DFT results

DFT (r2SCAN) run on Cr₇HgO₁₂ [R-3] finished: largest spin moment on one atom = 2.900 μB
DFT (PBE) run on Cs2VP2 [Ibam] finished: largest spin moment on one atom = 1.090 μB
DFT (r2SCAN) run on Mn2PbSb3O8 [Ama2] finished: largest spin moment on one atom = 4.480 μB
hybrid DFT (HSE06) run on Ca₃Mn₂O₈ [R-3m] finished: largest spin moment on one atom = 1.780 μB
DFT (PBE) run on potassium iron disulfide [C2/c] finished: largest spin moment on one atom = 2.497 μB; vs measured: ordered moment = 2.43 μB (powder, for Fe, neutron diffraction)
DFT (PBE) run on Mn23B3C3 [R3m] finished: largest spin moment on one atom = 2.190 μB
DFT (PBE) run on TiFeO₃ [R3c], -1% biaxial strain in the (0001) plane finished: largest spin moment on one atom = 3.401 μB, energy relative to the unstrained cell = 1.938 meV/atom, mean in-plane stress, positive in tension = -2.767 GPa; vs measured: unstrained TiFeO3 (ilmenite, R-3): ordered moment = 4 μB (for Fe)
DFT (PBE) run on CdHgV₄O₈ [F-43m] (remark: not the ground state) finished: largest spin moment on one atom = 2.051 μB
DFT-LDA run on MnZnSe₂ [C2/m], +1% biaxial strain in the (001) plane finished: largest spin moment on one atom = 4.451 μB
DFT (PBEsol) run on VSnS4 [P3m1], -0.75% biaxial strain in the (0001) plane finished: largest spin moment on one atom = 1.034 μB
DFT (PBE) run on ordered MnSe₀.₅Te₀.₅ [P-6m2], -1.2% biaxial strain in the (0001) plane finished: largest spin moment on one atom = 3.858 μB, energy relative to the unstrained cell = 2.155 meV/atom, mean in-plane stress, positive in tension = -1.027 GPa
PBE+U run on NiFe₂MoO₆ [R3] finished: largest spin moment on one atom = 3.750 μB
r2SCAN+rVV10 run on cobaltous chloride [P-3m1] finished: largest spin moment on one atom = 2.617 μB; vs measured: CoCl2 (R-3m): ordered moment = 3.15 μB (for Co, 4.2 K)
r2SCAN+rVV10 run on Pb₂CuTeO₆ [I4/m] finished: largest spin moment on one atom = 0.688 μB
DFT (PBE) run on EuCo₃Ag₂ [P6/mmm] finished: largest spin moment on one atom = 6.502 μB
DFT (PBE) run on rhombohedral divanadium trioxide finished: largest spin moment on one atom = 1.051 μB; vs measured: ordered moment = 1.2 μB (for V)
PBE+U run on Cs2LiFeF6 [P-3m1] finished: largest spin moment on one atom = 4.400 μB
DFT (PBE) run on potassium trifluorochromate(II) [C2/m] finished: largest spin moment on one atom = 3.693 μB; vs measured: ordered moment = 3.34 μB (monoclinic perovskite (I112/m), for Cr, 10 K, neutron powder diffraction)
PBE+U run on Ca2V2O7 [P-1] finished: largest spin moment on one atom = 0.000 μB
DFT (r2SCAN) run on Na₂AgCoO₃ [P-1] finished: largest spin moment on one atom = 2.890 μB
DFT-LDA run on CoSbO4 [I-4m2] (remark: doubtful) finished: largest spin moment on one atom = 0.564 μB
DFT (r2SCAN) run on NiNb2O6 [P-1] finished: largest spin moment on one atom = 1.615 μB
rev-vdW-DF2 run on MnTiO₂Br₂ [Pmm2], +1% uniaxial strain along [100] finished: largest spin moment on one atom = 4.309 μB, energy relative to the unstrained cell = 0.643 meV/atom, uniaxial stress, positive in tension = 1.193 GPa
DFT (r2SCAN) run on Tl₃VF₈ [Cmcm] finished: largest spin moment on one atom = 0.000 μB
DFT (r2SCAN) run on SrV₃O₇ [Pmmn] finished: largest spin moment on one atom = 1.050 μB
DFT (r2SCAN) run on KLuMn₂F₈ [I422] finished: largest spin moment on one atom = 4.610 μB
DFT (PBEsol) run on Pb₃SnRu₂O₉ [P4/mmm], +1% biaxial strain in the (110) plane finished: largest spin moment on one atom = 1.236 μB, energy relative to the unstrained cell = 2.122 meV/atom, mean in-plane stress, positive in tension = 2.744 GPa
PBE+U run on NaTi₄Co₃O₁₂ [Immm] finished: largest spin moment on one atom = 2.700 μB
PBE+U run on CoNiZn₂O₄ [C2/m] finished: largest spin moment on one atom = 2.700 μB
DFT (PBE) run on CdNiO₂ [R-3m], -1.2% biaxial strain in the (0001) plane finished: largest spin moment on one atom = 1.501 μB, energy relative to the unstrained cell = 2.243 meV/atom, mean in-plane stress, positive in tension = -2.515 GPa
hybrid DFT (HSE06) run on Pb₂TiRuO₆ [Pmm2], -0.8% biaxial strain in the (001) plane finished: largest spin moment on one atom = 1.101 μB
DFT (r2SCAN) run on FePb₂SbO₆ [P4/mmm], at 4 GPa finished: largest spin moment on one atom = 3.917 μB